{"formula": "epsilon-FeSi", "case": "Li on the Si site, site fraction 1/16", "xc": "r2SCAN meta-GGA", "remark": "doubtful: the cells may be in different spin or electronic states, so their differences needn't come from the stated change", "lattice parameter a [Å]": 4.452, "⟨d⟩ from the doped site to its 13 NNs [Å]": 2.549, "volumetric strain based on volume per atom [%]": 3.349}
{"formula": "orthorhombic Eu2I2O", "sg": "Ibam, orthorhombic", "case": "P on the O site, site fraction 1/6", "xc": "DFT (PBEsol)", "lattice parameter a [Å]": 7.560, "unit-cell edge length b [Å]": 12.27, "lattice constant c [Å]": 6.488, "⟨d⟩ from the doped site to its 4 NNs [Å]": 2.716, "volumetric strain based on volume per atom [%]": 5.207}
{"formula": "hexagonal cerium palladium phosphide CePdP", "sg": "P63/mmc, hexagonal", "case": "B on the P site, site fraction 1/8", "xc": "DFT (PBEsol)", "lattice parameter a [Å]": 4.132, "lattice constant c [Å]": 7.677, "⟨d⟩ from the doped site to its 3 NNs [Å]": 2.248, "volumetric strain based on volume per atom [%]": -1.780}
{"formula": "BaCu3O4", "sg": "Cmmm", "case": "Na substituting for Ba, 1 in 4", "xc": "DFT (PBEsol)", "lattice parameter a [Å]": 5.450, "unit-cell edge length b [Å]": 10.90, "lattice constant c [Å]": 3.853, "⟨d⟩ from the doped site to its 8 NNs [Å]": 2.758, "volumetric strain based on volume per atom [%]": -2.784}
{"formula": "In3N2P", "sg": "Cmc21", "case": "Cd substituting for In (site 3 of 3), 1 in 12", "xc": "r2SCAN meta-GGA", "lattice parameter a [Å]": 3.654, "unit-cell edge length b [Å]": 19.96, "lattice constant c [Å]": 6.098, "⟨d⟩ from the doped site to its 2 NNs [Å]": 2.245, "volumetric strain based on volume per atom [%]": -0.059}
{"formula": "tetragonal calcium gold silicide CaAu2Si2", "sg": "I4/mmm, tetragonal", "xc": "r2SCAN meta-GGA", "lattice parameter a [Å]": 4.332, "lattice constant c [Å]": 10.05, "mass per unit volume [g/cm3]": 8.636, "average nearest-neighbor distance [Å]": 2.601, "minimum distance between any two atoms [Å]": 2.311, "measured": "a = 4.32, c = 10.02 Å (diffraction)"}
{"formula": "rhombohedral BN4PSi", "sg": "R3, rhombohedral", "xc": "r2SCAN meta-GGA", "lattice parameter a [Å]": 4.579, "lattice constant c [Å]": 13.55}
{"formula": "trigonal indium manganese gallium fluoride InMnGaF6", "sg": "P312, trigonal", "xc": "r2SCAN meta-GGA", "lattice parameter a [Å]": 5.423, "lattice constant c [Å]": 5.829}